Simulation summary

Measurements on In0.5Al0.5P (zincblende random alloy, F-43m) find a smallest direct gap of 2.6 eV (film, low-temperature optical absorption). We ran LDA on InAlP2 [P-4m2, #115] (-1.5% equibiaxial strain in (100)) and found that its theoretical smallest direct gap is 1.122 eV. We ran GLLB-SC on Mg2Zn2S3Se [Pm, #6] (under uniaxial strain of -1.6% in the [010] direction) and found that its theoretical smallest direct gap is 3.900 eV.